{"formula": "ScInGa2O6", "sg": "P3m1", "xc": "SevenNet-0 (machine-learned potential)", "cell volume per atom [Å^3/atom]": 12}
{"formula": "niobium monosulfide", "sg": "P-6m2", "xc": "MS2", "cell volume per atom [Å^3/atom]": 15, "expt.": "volume 15.55 Å³/atom (diffraction)"}
{"formula": "Si2GeSn", "sg": "P3m1", "case": "+0.8% biaxial strain in the (11-20) plane", "xc": "PBEsol", "cell volume per atom [Å^3/atom]": 24}
{"formula": "BaRu2As2", "sg": "I4/mmm", "case": "P = 20 GPa", "xc": "MACE-MPA-0 (machine-learned potential)", "cell volume per atom [Å^3/atom]": 18}
{"formula": "PdBi2", "sg": "P31m", "xc": "PBEsol", "cell volume per atom [Å^3/atom]": 25, "expt.": "PdBi2 (I4/mmm): volume 24.46 Å³/atom (diffraction)"}
{"formula": "In4AlP5", "sg": "R3m", "xc": "SevenNet-l3i5 (machine-learned potential)", "cell volume per atom [Å^3/atom]": 25}
{"formula": "Zn2Ga3AlO8", "sg": "R-3m", "case": "-0.75% (0001) biaxial strain", "xc": "PET-OMat-S+D3(BJ) (machine-learned potential)", "cell volume per atom [Å^3/atom]": 10}
{"formula": "Ge2N2O", "sg": "Cmc21", "xc": "SevenNet-0 (machine-learned potential)", "cell volume per atom [Å^3/atom]": 14, "expt.": "volume 13.68 Å³/atom (diffraction)"}
{"formula": "ZrTi7N8", "sg": "C2/m", "case": "-1% (001) biaxial strain", "xc": "PBEsol", "cell volume per atom [Å^3/atom]": 10}
{"formula": "Ga4PAs3", "sg": "P-43m", "xc": "PBEsol", "cell volume per atom [Å^3/atom]": 22}
{"formula": "GaAlSb2", "sg": "Cm", "case": "+2.4% [100] uniaxial strain", "xc": "PET-OMAD-S (machine-learned potential)", "cell volume per atom [Å^3/atom]": 29}
{"formula": "Au4In3Sn", "sg": "Pmm2", "case": "+3% (010) biaxial strain", "xc": "PBE", "cell volume per atom [Å^3/atom]": 22}